First-principles data

Formula  Space group  System  observed  Functional  Remark  Result
InTaO4  Cmmm  -1% uniaxial strain along [100]  unstrained InTaO4 (P2/c): highest zone-centre phonon = 829 cm⁻¹ (powder, Raman scattering)  r2SCAN  without LO-TO splitting  highest-frequency Γ mode without LO–TO splitting 829 1/cm
HgZn2Se3  C2  -  -  PBEsol  -  effective mass of electrons 0.16 m_0
In3AlAs2Sb2  Cmm2  -0.5% uniaxial strain along [010]  -  PBEsol  -  calculated bandgap 0.00 eV
HfRuRhGa  F-43m  +4.5% biaxial strain in the (001) plane  -  N12  without LO-TO splitting  highest-frequency Γ mode without LO–TO splitting 213 1/cm
Hf2GeN4  No. 122  -  -  MS-PBEl  -  formation enthalpy -0.97 eV/atom
Pt3B  P6322  -  -  PBEsol  -  c33 272.7 GPa; c44 58.57 GPa; Poisson's ratio νH in the Hill approximation 0.434; polycrystalline longitudinal sound velocity 4.091 km s⁻¹; transverse acoustic velocity vT in polycrystalline form 1.397 km s⁻¹; Debye temperature ΘD from the average sound velocity 199.0 K
In4NP2As  No. 160  external pressure of 4 GPa  -  LDA  -  electronic density of states near the Fermi level (within about 0.2 eV) 0.082 states/eV per atom
Hf2ZrPtS8  No. 12  -  -  HSE06  -  calculated Eg (direct) 1.600 eV; hole effective mass mh* harmonically averaged over directions 0.634 m_0
ordered Ta0.5Nb0.5Zn  No. 123  -  -  PBEsol  -  ab-plane electron-phonon resistivity at 300 K 9.240 μΩ-cm; phonon-limited resistivity along the c axis at 300 K 37.77 μΩ-cm; electron-phonon coupling strength λ 0.393; conduction-electron mean free path at 300 K 9.888 nm
LaYAuZn  No. 216  -  -  PET-MAD-S 1.6 (machine-learned potential)  -  polycrystalline longitudinal sound velocity 3.276 km s⁻¹; transverse acoustic velocity vT in polycrystalline form 1.519 km s⁻¹; Debye temperature ΘD from the average sound velocity 175.3 K
NbAuAl  No. 187  fixed HfAuAl cell  -  rev-vdW-DF2  -  min. optical phonon freq. at Γ (imag. as negative) 80.09 1/cm
Ba4BiAsO8  No. 65  uniaxial strain ε = +1.5% along [100]  -  r2SCAN+D3(BJ)+SOC  -  calculated bandgap 1.70 eV
Rb2HgSe  No. 225  -  -  r2SCAN  -  volume 35.3 Å^3/atom
ordered Al1.5In0.5SiS  No. 5  -  -  HSE06  -  calculated bandgap 1.86 eV
Cu2TlGaSe4  No. 121  -  -  LDA  -  formation enthalpy -0.34 eV/atom
La4N2S3  No. 15  uniaxial strain ∥ [010]: +3%, transverse dimensions constant  -  PBEsol  -  energy difference ΔE with respect to the unstrained lattice 9.009 meV atom⁻¹; tension-positive uniaxial stress 3.972 GPa
VPd  No. 51  uniaxial strain ε = +0.75% along [100]  -  AM05  -  volume 13.6 Å^3/atom
CsNaMg2As2  P4mm  -  -  PET-OMat-S (machine-learned potential)  -  min. optical phonon freq. at Γ (imag. as negative) 53.15 1/cm; average lattice thermal conductivity at 300 K 1.210 W m-1 K-1; κ_lat ⊥ c at 300 K 1.591 W m-1 K-1; phonon thermal conductivity along the c-axis at 300 K 0.447 W m-1 K-1; Tr(κL)/3 at 300 K with zero isotopic mass variance 1.222 W m-1 K-1
B4P2AsSb  No. 25  external pressure of 10 GPa  -  HSE06  -  calculated Eg (direct) 1.394 eV
Mg3BN3  No. 123  biaxial ε∥ = -1.5%, (001) plane  unstrained Mg3BN3 (P63/mmc): volume = 12.46 Å³/atom (diffraction)  TPSS  -  volume 10.6 Å^3/atom
Mn8B3C  No. 89  -  -  r2SCAN  -  volume 8.5 Å^3/atom
BaAg2Br8  No. 97  -  -  r2SCAN  doubtful: it relaxed to a cell whose proportions differ from the given one's by over 8%  volume 33.8 Å^3/atom
Ti3AsN  No. 194  -  -  PET-OMat-S (machine-learned potential)  -  volume 13.9 Å^3/atom
NiF3  R-3c  on the lattice of PdF3  -  PBEsol  -  min. optical phonon freq. at Γ (imag. as negative) -724.7 1/cm